Pt5Hg2Al (P4/mmm) by r2SCAN meta-GGA → V/N 16.2 Å³/atom
O6OsPb2 (Fm-3m) by r2SCAN meta-GGA → formation enthalpy -0.99 eV per atom
Ir3KSi3Th (P4/nmm), (001)-oriented surface by r²SCAN+rVV10 → surface formation energy 0.15 J/m2
LuO6Pb2Ta (P2_1/c) by r²SCAN+rVV10 → V/N 14.1 Å³/atom
Zr27O11 (P321) by r2SCAN meta-GGA → V/N 17.1 Å³/atom
Ir6BeGa4Al (C2/m), (001) surface by r2SCAN meta-GGA → surface formation energy 1.45 J/m2
L10 AgPd (P4/mmm) by r²SCAN+rVV10 → rigidity modulus 47 GPa, modulus of elasticity 129 GPa
hcp Ir (P63/mmc) by DFT (PBEsol) → rigidity modulus 162 GPa, modulus of elasticity 427 GPa; vs measured: Ir (Fm-3m): Young's modulus = 527 GPa (dynamic); Ir (fcc, Fm-3m): shear modulus = 209 GPa
Al3CsSb2Te2 (I-4m2), (001)-oriented surface by band alignment in G0W0 (on r²SCAN's bands) → E_vac − E_VBM at the G0W0 level 2.54 eV, depth of the G0W0 conduction band minimum below the vacuum level at the most stable surface 0.29 eV
Y2TeSe (R3m) by DFT (PBEsol) → calculated band gap E_g 0.00 eV
Ga3IrRu (I4mm), (105)-oriented surface by r2SCAN meta-GGA → surface formation energy 1.51 J/m2
FHO9Zn9 (P2_1) by DD-RSH-CAM → calculated band gap energy E_g from DD-RSH-CAM 4.19 eV
CsSiAsTe (P-43m) by HSE06 hybrid DFT → calculated smallest direct gap 2.44 eV, calculated E_g^SOC 2.19 eV
Pb2S3Tl2 (R-3m) by r²SCAN+rVV10 → mass per unit volume 7.87 g/cm³, energy relative to the most stable decomposition products 1 meV per atom, E_coh 3.44 eV per atom
Li2Zr3Sn3N (P63/mcm) by r2SCAN meta-GGA → net magnetic moment μ 0.00 μB/atom
CdS2Sr (R-3m), (10-14)-oriented surface by r²SCAN+rVV10 → surface formation energy 0.52 J/m2
InAs (P42/mnm) by r²SCAN+rVV10 → formation enthalpy -0.28 eV per atom; vs measured: InAs (F-43m): formation enthalpy = -58.6 kJ/mol (298 K)
Al2S4Sr (Cccm) by r²SCAN+U ΔSCF, scaled to measurement → estimated energy of the first Ce³⁺ 4f–5d absorption band 3.20 eV
ordered Cs2Li2CuGaSe2.5S1.5 (P1) by r2SCAN meta-GGA → V/N 25.0 Å³/atom
AlGaPt (F-43m) by r2SCAN meta-GGA → rigidity modulus 31.8 GPa, modulus of elasticity 88.8 GPa
In18N19Zr36 (P3m1), neutral N monovacancy (V_N), N-rich by r2SCAN meta-GGA → formation energy E_f -0.07 eV
As2Ba3O8 (R-3m) by HSE06 hybrid DFT → calculated band gap E_g 6.33 eV
CaCu3Pt4O12 (Im-3) by r2SCAN meta-GGA → V/N 10.6 Å³/atom; vs measured: volume = 10.50 Å³/atom (diffraction)
As2Mn (Pa-3) by r2SCAN meta-GGA → mass per unit volume 6.10 g/cm³, energy relative to the most stable decomposition products 46 meV per atom, E_coh 3.24 eV per atom, N(E_F) 0.17 per eV per atom
N2NiW (P6_3/mmc) by r2SCAN meta-GGA → rigidity modulus 163 GPa, modulus of elasticity 413 GPa
C2LiS2TaZr2 (P6_3mc), no spin by r2SCAN meta-GGA → formation enthalpy -1.31 eV per atom
Cd6GeTe8 (F-43m) by r²SCAN+rVV10 → V/N 33.8 Å³/atom
thortveitite-type O7Si2Y2 by r2SCAN meta-GGA → ε_∞ (r2SCAN) 3.06
BeSe2Zn (Pmn2_1) by HSEsol → net magnetic moment μ 0.00 μB/atom
orthorhombic RhSi by r2SCAN meta-GGA → formation enthalpy -0.85 eV per atom; vs measured: RhSi (P213): formation enthalpy = -0.63312 eV/atom
Ag2Ta4O11 (R-3c) by r²SCANh → formation enthalpy -2.62 eV per atom
Co7Si18 (C2/m) by r2SCAN meta-GGA → calculated band gap E_g 0.00 eV